orthorhombic Li3AgSe2 [Ibam, No. 72]
functional: DFT-r2SCAN
B_0: 34 GPa

rhombohedral Rb3Ag3Bi2 [R-3m, No. 166]
functional: r2SCAN+rVV10
B_0: 20 GPa

monoclinic GePN3 [Cc, No. 9]
functional: DFT-r2SCAN
B_0: 121 GPa

Rh2FeGe [I4/mmm]
functional: DFT-r2SCAN
B_0: 222 GPa

Fe3(PO4)2·8H2O [C2/m]
functional: r2SCAN+U+rVV10
B_0: 50 GPa

rhombohedral NaVO2 [R-3m, No. 166]
functional: DFT-r2SCAN
B_0: 128 GPa

stibnite Sb2S3 [Pnma]
functional: r2SCAN+rVV10
B_0: 29 GPa
lab value: bulk modulus = 27.2 GPa (300 K, synchrotron powder XRD)

tetragonal AgCu2SbS4 [I-42m, No. 121]
functional: DFT-r2SCAN
B_0: 69 GPa

Mg3Zn [P63/mmc]
functional: DFT-r2SCAN
B_0: 48 GPa

rhombohedral ordered MgSe0.5S0.5 [R3m, No. 160]
functional: DFT-r2SCAN
B_0: 54 GPa

CsSn2(AsO4)3 [R-3c]
functional: DFT-r2SCAN
B_0: 100 GPa

ZnAlPS [R3m]
functional: DFT-r2SCAN
B_0: 83 GPa

rutile (titanium(IV) oxide)
functional: DFT-r2SCAN
B_0: 235 GPa
lab value: bulk modulus = 217.1 GPa (rutile, adiabatic)

C36 ZrFe2 [P63/mmc]
functional: DFT-r2SCAN
B_0: 134 GPa
lab value: ZrFe2 (Fd-3m): bulk modulus = 148.2 GPa

NaCl-type yttrium monobismuthide
functional: r2SCAN+rVV10
B_0: 60 GPa

rock salt lanthanum monoantimonide [Fm-3m, No. 225], no spin
functional: DFT-r2SCAN
B_0: 56 GPa
lab value: LaSb (Fm-3m): bulk modulus = 71.5 GPa

tetragonal lithium calcium orthosilicate [I-42m, No. 121]
functional: r2SCAN+rVV10
B_0: 107 GPa

tetragonal LaBi2O4Cl [P4/mmm, No. 123]
functional: DFT-r2SCAN
B_0: 70 GPa

orthorhombic BaCu2Te2 [Pnma, No. 62]
functional: r2SCAN+rVV10
B_0: 55 GPa

SmMgTl [P-62m]
functional: r2SCAN+rVV10
B_0: 60 GPa

tetragonal Ca2Mg2As2O [I4/mmm, No. 139]
functional: r2SCAN+rVV10
B_0: 73 GPa

anti-K2NiF4-type K4OBr2
functional: r2SCAN+rVV10
B_0: 20 GPa

cubic perovskite lanthanum titanium trioxide
functional: DFT-r2SCAN
B_0: 200 GPa

orthorhombic Ca2CdN [Cmcm, No. 63]
functional: DFT-r2SCAN
B_0: 44 GPa

monoclinic GaSiO3 [P21, No. 4]
functional: DFT-r2SCAN
B_0: 23 GPa

rhombohedral As2Te2S [R-3m, No. 166]
functional: r2SCAN+rVV10
B_0: 37 GPa